Calculated properties

PBE+SOC gives fcc Ca a calculated energy band gap of 0.00 eV. When Ca (Fm-3m) is measured, the band gap is 0 eV (a metal, no gap).

PBE predicts that rutile SnO2 (space group P4_2/mnm) (+1.5% uniaxial strain along [100]) (remark: without LO-TO splitting) has a highest Γ-point phonon frequency of 681 cm-1. Experimentally, unstrained SnO2 (rutile, P42/mnm) has a highest zone-centre phonon of 776 cm⁻¹ (single crystal, B2g, Raman).

MS2 predicts that Co3Au3Sn2 (space group P-6m2) (+3% biaxial strain in the (0001) plane) has a net spin moment of 0.66 μ_B/atom.

PBE gives PbSi3C2Ge2 (space group P3m1) an atomic volume of 16.6 Å³ per atom.